DFT results

Calculations on In3Ga2P4As (space group R3m) with PBEsol (remark: doubtful: it includes the strain energy of another functional's geometry) yield an E_form of -0.22 eV atom⁻¹.
With HSEsol, we obtain for hexagonal sodium gold telluride NaAuTe (space group P6₃/mmc) a calculated band gap E_g of 0.00 eV.
With PBE, we obtain for monoclinic N₄SiSnZn₂ (space group Pc) an orientationally averaged effective hole mass (harmonic average) of 0.515 m₀.
Calculations on the (010) surface plane of orthorhombic calcium magnesium silicide (space group Pnma) (11.0 Å thick film) with HSE06 yield an ionization potential (IP) of 3.59 eV.
Calculations on ScNbSi2 (space group Pmc21) with PET-OMAD-S (machine-learned potential) yield a mean atomic volume of 16.0 Å³ per atom.
With r2SCAN, we obtain for a neutral vacant aluminum site (Va(Al)) (next to 1 N) in monoclinic AlIn₂N₂P (space group Cm) (36-atom supercell) a largest on-site spin moment of 0.589 Bohr magnetons.
Calculations on substitutional bismuth on the arsenic site (Bi(As)) (next to 4 Ga) in orthorhombic AlAs₂Ga₂N (space group Imm2) (substitution level 1/10) with RPBE yield a calculated energy of the lowest unoccupied state relative to the highest occupied state of 0.000 eV.
Calculations on ZnCdSn2O6 (space group R3) with PBE+D3(BJ) yield an orientationally averaged effective hole mass (harmonic average) of 2.648 m₀, a Voigt–Reuss–Hill shear modulus of 42.60 GPa, a Young's modulus E in the Hill approximation of 115.9 GPa, a highest zone-center phonon frequency of the computed cell of 596.9 cm⁻¹, an energy relative to the composition-weighted average of CdSnO₃ and ZnSnO₃ in their R3̄ forms of 8.186 meV/atom and a ν (Hill average) of 0.361.
Calculations on the (100) surface plane of orthorhombic CLi₂Sr₂Te (space group Pmn2₁) (6.2 Å thick film) with PBE+D3(BJ) yield a CBM depth below vacuum of 2.82 eV.
As measured, PbI2 (P-3m1) has a band gap of 2.3 eV (hexagonal, 300 K, direct). With PBE+D3(BJ), we obtain for 2H-lead iodide a calculated band gap E_g of 2.16 eV.
With PBE, we obtain for CdMg4O5 (space group Cm) an E_form of -2.27 eV atom⁻¹.
With PBE, we obtain for rhombohedral lanthanum aluminum gallium oxide La₂AlGaO₆ (space group R3̄) (remark: doubtful) an orientationally averaged effective hole mass (harmonic average) of 1.681 m₀.
With PBEsol, we obtain for the (100) surface of MgZn3O4 (space group Imm2) (5.2 Å film) an ionization potential (IP) of 5.41 eV.
Calculations on the (101) surface plane of tetragonal barium strontium chloride BaSrCl₄ (space group P4/mmm) (8.2 Å thick film) with PBEsol yield an ionization potential (IP) of 7.07 eV.
With PBEsol, we obtain for a (0001) film of LiHg3 (about 7 Å thick, with Au for the outermost Hg) a WF of 4.38 eV.
With PBEsol, we obtain for the (100) surface plane of delta′-dititanium nitride (4.1 Å thick film) a WF of 3.40 eV.
With r2SCAN+D3(BJ), we obtain for substitutional tellurium on the arsenic site (Te(As)) (site 2 of 5) in trigonal Al₆As₅Sb (space group P3m1) (substitution level 1/20) (remark: doubtful) a calculated largest spacing between adjacent energy levels near the Fermi level of 0.881 eV.
Calculations on substitutional tin on the aluminum site (Sn(Al)) in CsCl-type nickel monoaluminide (substitution level 1/16) with PBE yield a DOS within ~0.4 eV of E_F of 0.418 states/eV per atom.
Calculations on Hg2TeSe (space group P-4m2) with r2SCANh (remark: doubtful: it includes the strain energy of another functional's geometry) yield an energy relative to the composition-weighted average of HgSe and HgTe in their F4̄3m forms of 10.29 meV/atom.
Calculations on the (001) surface plane of tetragonal γ-lithium aluminate (14.1 Å thick film) with LDA (remark: doubtful: it includes the strain energy of another functional's geometry) yield a surface energy of 1.84 J/m2.
With PBEsol, we obtain for a neutral vacant chromium site (Va(Cr)) in cobalt chromite spinel (28-site supercell, all Δμ = 0 relative to the elemental phases) a defect formation energy of 2.61 eV.
Calculations on monoclinic C₂MoN₄Ta₄W (space group Cm) with PET-MAD-S 1.6 (machine-learned potential) yield a bulk modulus K of 287 GPa.
Calculations on the (112̄0) surface plane of rhombohedral magnesium zinc oxide MgZnO₂ (space group R3̄m) (4.6 Å thick film) with PET-OMAD-S+D3(BJ) (machine-learned potential) yield a surface energy of 2.50 J/m2.
With r2SCAN, we obtain for a neutral vacant ruthenium site (Va(Ru)) in hexagonal ruthenium boride Ru₂B₃ (space group P6₃/mmc) (40-atom supercell) a DOS within ~0.4 eV of E_F of 0.196 states/eV per atom.
With PBE, we obtain for the (110) surface plane of tetragonal intermetallic RuNiAl₃ (space group I4mm) (8.6 Å thick film) a DOS within ~0.2 eV of E_F of 0.442 states/eV per atom.
Calculations on the (101̄0) surface plane of alpha-MgNa₂Pb (13.4 Å thick film) with PBE yield a WF of 3.19 eV.
Experimentally, Rb2PtC2 (P-3m1) has a volume of 26.08 Å³/atom (diffraction). Calculations on trigonal rubidium platinum carbide Rb₂PtC₂ (space group P3̄m1) with r2SCAN yield a mean atomic volume of 26.3 Å³ per atom.
With r2SCAN+rVV10, we obtain for Heusler Co₂SnZr (space group Fm3̄m) a DOS within ~0.2 eV of E_F of 0.192 states/eV per atom, a mean Fermi velocity ⟨v_F⟩ of 5.218 10⁵ m/s, a spin polarization near the Fermi level of 98.45 % and a largest on-site spin moment of 1.217 Bohr magnetons.
Calculations on cubic Pb₄STe₃ (space group Pm3̄m) with PBEsol (remark: doubtful: the cell and its end members may not have kept one structure) yield an energy relative to the composition-weighted average of PbS and PbTe in their Fm3̄m forms of 61.46 meV/atom.
With PBEsol, we obtain for the (110) surface of HfSiO4 (space group I41/amd) (7.0 Å film) an ionization potential (IP) of 7.87 eV.
With SevenNet-0 (machine-learned potential), we obtain for SnSi2GeO8 (space group Pm) a mean atomic volume of 9.5 Å³ per atom.
Calculations on monoclinic hafnium zirconium nitride Hf₃Zr₂N₅ (space group C2/m) with LDA yield a DOS within ~0.4 eV of E_F of 0.314 states/eV per atom.